Si2N2O [Cmc21], -3% biaxial strain in the (010) plane by PBEsol → theoretical minimum direct band gap 5.432 eV
SiGe [R-3m], +1.5% biaxial strain in the (0001) plane by HSE06 → theoretical minimum direct band gap 0.929 eV
ScGe₂TaO₆ [Fm3̄m, no. 225] by TPSS → theoretical minimum direct band gap 1.656 eV
BiAsSeTe₂, sheet by HSE06 → theoretical minimum direct band gap 1.433 eV
HfZrO₄ [P4̄m2, no. 115], 3 GPa by GW (G₀W₀@PBE) → theoretical minimum direct band gap 6.055 eV
MgCd₂ZnTe₄ [Cm, no. 8], +4.5% shear deformation between [100] and [010] by LDA → theoretical minimum direct band gap 1.026 eV
ScIn₂N₃ [P3m1, no. 156] by HSE06 → theoretical minimum direct band gap 1.702 eV
Ga₂AlN₃ [P3m1, no. 156], +1.5% (0001) biaxial strain, out-of-plane dimension fixed by HSE06@PBE → theoretical minimum direct band gap 3.502 eV; vs measured: Ga2AlN3 (alloy, P63mc): band gap 4.09 eV (film, photoluminescence peak)